DFT results

In experiments on Al (Fm-3m), the volume is 16.60 Å³/atom (diffraction). When aluminum (Al) (space group Fm-3m, no. 225) (initial structure: fcc) is calculated with DFT (PBE), the atomic volume is 16.5 Å^3/atom. We ran vdW-DF-cx on InGaS2 (indium gallium sulfide) (space group R3m, no. 160) and found that its ΔEf is -0.68 eV atom⁻¹. In experiments on TlCl (cubic, Pm-3m), the density is 7.004 g/cm³. We ran DFT (PBEsol) on TlCl (space group Cmcm) and found that its cell parameter a is 4.192 Å, its length of lattice vector b is 11.88 Å, its c is 4.664 Å, its calculated density is 6.859 g/cm3, its ⟨dNN⟩ is 2.945 Å and its shortest bond length from Tl to its first coordination sphere is 2.945 Å. When a 2D form of HfSTe (ε_biax = +0.5% in plane) is calculated with DFT-LDA (remark: doubtful), the work function φ is 4.89 eV.